Computed values

Q: What does HSE06@PBE give for cubic lanthanum aluminium oxide in Pm-3m (under biaxial strain of +2.4% in the (111) plane)?
A: The calculated band gap is 5.0 eV.
As measured, unstrained LaAlO3 (perovskite, R-3c) has a band gap of 5.6 eV.

Q: What does PET-OMAD-S (machine-learned potential) give for In2Ba3O5Cl2 in I4/mmm?
A: The atomic volume is 19 A^3/atom.
Experimentally, it has a volume of 18.64 Å³/atom (diffraction).